{"formula": "GeSe₂Sn", "sg": "Pmc2₁", "xc": "PBE0@PBE", "computed band gap [eV]": 1.71}
{"formula": "Ag₂BaSe₄Ti", "sg": "I222", "case": "(010) face, 7.5 Å film", "xc": "GGA-PBEsol", "electron affinity [eV]": 4.34}
{"formula": "VW₃", "sg": "Cmmm", "xc": "PET-MAD-S 1.6 (machine-learned potential)", "formation energy [eV/atom]": -0.07}
{"formula": "GaMnO₆V₂", "sg": "R3", "xc": "PET-OMat-S (machine-learned potential)", "highest zone-centre vibration of the computed cell [cm⁻¹]": 709.5}
{"formula": "KMgSb", "sg": "P4/nmm", "case": "(100) surface, 9.7 Å film", "xc": "GGA-PBE", "computed smallest direct gap [eV]": 0.969}
{"formula": "AlAs₄Ga₃", "sg": "P3m1", "case": "(112̄0) face, 6.0 Å film", "xc": "DFT-LDA", "electron affinity [eV]": 4.60}
{"formula": "Bi2Sb2S3Se3", "sg": "Cm", "case": "Cl substituting for Se (site 1 of 3), 1 in 9", "xc": "PBE+D3(BJ)", "computed gap between filled and empty levels [eV]": 0.000, "computed widest gap near the Fermi level [eV]": 0.209}
{"formula": "OZn", "case": "(101̄0) face, 11.4 Å film", "xc": "PBE+D4", "electron affinity [eV]": 4.91, "experiment": "electron affinity 4.6 eV (single crystal, (10-10) face, sputtered and annealed, extrapolated to time zero after annealing, ARUPS)"}
{"formula": "MgCu2-type V₂Zr", "case": "Hf_Zr defect, 1 in 8", "xc": "rev-vdW-DF2", "remark": "doubtful: it includes the strain energy of another functional's geometry", "substitution energy [eV]": -0.06}
{"formula": "Bi₃SbSe₃Te₃", "sg": "Cm", "xc": "r²SCAN+D3(BJ)", "formation energy [eV/atom]": -0.31}
{"formula": "B20 RhSn", "case": "(001) face, 5.1 Å film", "xc": "DFT-LDA", "surface energy [J/m2]": 1.25}
{"formula": "CoMo₂S₄", "sg": "C2/m", "case": "(001) face, 10.8 Å film", "xc": "r2SCAN meta-GGA", "work function [eV]": 5.27}
{"formula": "CCr₂NNb₂", "sg": "P4mm", "case": "(110) face, 6.4 Å film", "xc": "GGA-PBEsol", "remark": "doubtful", "work function [eV]": 4.13}
{"formula": "Al₄AsPSb₂", "sg": "R3m", "case": "(112̄0) face, 4.2 Å film", "xc": "GGA-PBE", "ionization energy [eV]": 5.43}
{"formula": "rutile O₂Sn", "sg": "P4₂/mnm", "case": "Va_O⁰ defect, 24-atom cell, O-rich", "xc": "GGA-PBEsol", "remark": "doubtful: it includes the strain energy of another functional's geometry", "formation energy [eV]": 4.18}
{"formula": "TiO2", "sg": "Pnma", "xc": "GGA-PBEsol", "volume [Å³/atom]": 16.5, "experiment": "TiO2 (P42/mnm): volume 10.39 Å³/atom (300 K, diffraction)"}
{"formula": "AlPt₆Zn", "sg": "P4/mmm", "case": "Ga_Al defect, 1 in 4", "xc": "GGA-PBEsol", "substitution energy [eV]": 1.07}
{"formula": "C₂SiTa", "sg": "P6₃mc", "case": "(101̄0) face, 11.1 Å film", "xc": "GGA-PBE", "density of states within about 0.2 eV of the Fermi level [states/eV per atom]": 0.206}
{"formula": "HfO₆SnSr₂", "sg": "I4/m", "xc": "GGA-PBE", "remark": "doubtful", "hole mass (harmonic mean over directions) [m_e]": 2.104}
{"formula": "S₄Se₂Sn₃", "sg": "Cm", "xc": "PBE+D3(BJ)", "formation energy [eV/atom]": -0.47}
{"formula": "BiHfSbSr", "sg": "R3m", "case": "(112̄0) face, 4.3 Å film", "xc": "optB88-vdW", "computed smallest direct gap [eV]": 0.841}
{"formula": "InSb₃Se₃Te₃", "sg": "Pm", "xc": "PBE+D3(BJ)", "mean spacing of the layers [Å]": 9.570}
{"formula": "cubic F₆K₂Si", "sg": "Fm3̄m", "xc": "HSEsol", "computed widest gap near the Fermi level [eV]": 9.735, "computed gap between filled and empty levels [eV]": 9.735, "experiment": "optical gap 9.6 eV (powder, 7.3 K, exciton peak in synchrotron VUV luminescence excitation spectrum)"}
{"formula": "Ga₂InO₆Sc", "sg": "Cm", "xc": "GGA-PBEsol", "volume [Å³/atom]": 12.1}